Within r2SCAN+U, CuZnO2 in Pnnm is found to have a mean atomic volume of 11 Å^3/atom.
K2Na2VMo3O12 in P4mm was studied in r2SCAN, where its mean atomic volume equals 12 Å^3/atom.
Cu3RuMnAs in Cmcm, #63 was studied in r2SCAN, where its mean atomic volume equals 14 Å^3/atom.
SnCr2Se5 in Fddd, #70 was studied in r2SCAN+rVV10, where its mean atomic volume equals 23 Å^3/atom.
Within r2SCAN, VHfMg2 in P4/nmm, #129 is found to have a mean atomic volume of 20 Å^3/atom.
Within r2SCAN+rVV10, cobalt thiogallate (CoGa2S4) in P-3m1, #164 is found to have a mean atomic volume of 20 Å^3/atom.
Within r2SCAN, Sr4SiSe2 in Pmmn is found to have a mean atomic volume of 34 Å^3/atom.
W2In2N3 in P63/mmc, #194 (spin polarization neglected) was studied in r2SCAN, where its mean atomic volume equals 14 Å^3/atom.
HfGeTe3 in Pnma, #62 was studied in r2SCAN+rVV10, where its mean atomic volume equals 32 Å^3/atom.
SnIrTeSe6 in P-31c was studied in r2SCAN+rVV10, where its mean atomic volume equals 24 Å^3/atom.
Within r2SCAN+rVV10, RbBC8 in Pm is found to have a mean atomic volume of 14 Å^3/atom.
Within r2SCAN+rVV10, CoGeNS2 in P4/mmm is found to have a mean atomic volume of 21 Å^3/atom.
Fe3O2F5 in P21/c, #14 was studied in r2SCAN+U, where its mean atomic volume equals 12 Å^3/atom.
Within r2SCAN, FeCoNiCuSr2N4 in P1, #1 is found to have a mean atomic volume of 15 Å^3/atom.
Within r2SCAN+rVV10, TaSnCu2Te5 in C2/c, #15 is found to have a mean atomic volume of 29 Å^3/atom.
Within r2SCAN, Lu4O5 in I212121, #24 is found to have a mean atomic volume of 15 Å^3/atom.
ZnGa2HfS6 in C2/m was studied in r2SCAN, where its mean atomic volume equals 22 Å^3/atom.
CsInSiO4 in R3 was studied in r2SCANh, where its mean atomic volume equals 19 Å^3/atom.
Within r2SCAN, γ-Nb4N3 is found to have a mean atomic volume of 12 Å^3/atom.
Within r2SCAN, Al2NiCa in Cmcm, #63 is found to have a mean atomic volume of 19 Å^3/atom.
Within r2SCAN+rVV10, PdRuFe2P4 in P-1, #2 is found to have a mean atomic volume of 13 Å^3/atom.
SrAlO2F in P1 was studied in r2SCAN, where its mean atomic volume equals 14 Å^3/atom.
Zn2MnAlO10H6 in P31m, #157 was studied in r2SCAN, where its mean atomic volume equals 11 Å^3/atom.
copper monoxide (CuO) in C2/c, #15 was studied in HSE06, where its mean atomic volume equals 10 Å^3/atom. As measured, CuO (Cc) has a volume of 10.16 Å³/atom (diffraction).
TlKGe2Te3 in P213, #198 was studied in r2SCAN+rVV10, where its mean atomic volume equals 33 Å^3/atom.
Ga3Pd4Y in P63/mmc, #194 was studied in r2SCAN, where its mean atomic volume equals 17 Å^3/atom.
Zr2P4O11F6 in C2/m was studied in r2SCAN+rVV10, where its mean atomic volume equals 14 Å^3/atom.
Within r2SCAN+rVV10, Ir2WTe6 in C2/c is found to have a mean atomic volume of 27 Å^3/atom.
Within r2SCAN+rVV10, Ti2ZnGeS6 in Pm, #6 is found to have a mean atomic volume of 20 Å^3/atom.
K2Tl2Bi in C2/c was studied in r2SCAN+rVV10, where its mean atomic volume equals 36 Å^3/atom.
Within r2SCAN+rVV10, SnGaNO4 in Pmn21, #31 is found to have a mean atomic volume of 12 Å^3/atom.
Within r2SCAN, Nb2HfO5 in P-1, #2 is found to have a mean atomic volume of 14 Å^3/atom.